- BiSbSe2Te in C2/m: PBE0@PBE calculated band gap 1.07 eV [experimental value: BiSbSe2Te (tetradymite solid solution, R-3m): band gap 0.3 eV (77 K, scanning tunneling spectroscopy)]